Computed values

When MgGaAlSeSTe2 [P1] (+1% biaxial strain in the (010) plane) is calculated with DFT (r2SCAN) (remark: doubtful: two programs disagree under PBEsol), the shortest distance from Ga to its first shell of neighbours is 2.330 Å.
When rhombohedral BaTiO3 [R3m, no. 160] (at 5 GPa) is calculated with DFT (LDA), the volume is 11.9 Å³ per atom. Experimentally, BaTiO3 (R3m) at ambient pressure has a volume of 12.83 Å³/atom (diffraction).
We ran DFT (r2SCAN) on Mg2ZnCdSe4 [Cm, no. 8] and found that its static dielectric constant is 8.1.
We ran DFT (r2SCAN) on Mn5SSe3Te [R3m, no. 160] (remark: not the ground state) and found that its density is 4.225 g/cm³, its mean distance to the nearest neighbour is 2.546 Å, its lattice constant a is 4.203 Å, its lattice constant c is 51.74 Å and its mean distance from the Mn site to its 4 nearest neighbours is 2.582 Å.
When SiGeS2Se2 [P1, no. 1] is calculated with DFT (r2SCAN), the highest zone-centre vibration of the computed cell is 527.0 cm⁻¹ and the energy of mixing from GeSSe and SiSSe in the Cc structure is -4.431 meV/atom.
When hexagonal La2O3 (+0.75% [1-100] uniaxial strain) is calculated with DFT (r2SCAN), the energy relative to the unstrained cell is 0.251 meV/atom and the uniaxial stress, positive in tension is 0.643 GPa.
We ran RPA@r2SCAN on ScAlO3 [Pm-3m, no. 221] and found that its formation energy is -3.16 eV per atom.
We ran hybrid DFT (HSE06) on LiCaN [Pnma, no. 62] and found that its computed smallest direct gap is 2.366 eV.
When Mg2ScSn [P4/mmm, no. 123] is calculated with LAK, the formation energy is -0.32 eV per atom.
When rock-salt CsF is calculated with GW (G0W0@PBE), the computed band gap is 8.12 eV. Experimentally, it has a band gap of 10.0 eV.
When Bi7SbSe12 [Pm, no. 6] is calculated with HSE06+D3(BJ), the formation energy is -0.40 eV per atom.
When SrNiF6 [R-3m] (at 4 GPa) is calculated with DFT (r2SCAN), the volume is 11.5 Å³ per atom. In the lab, SrNiF6 (R-3m) at ambient pressure shows a volume of 12.02 Å³/atom (diffraction).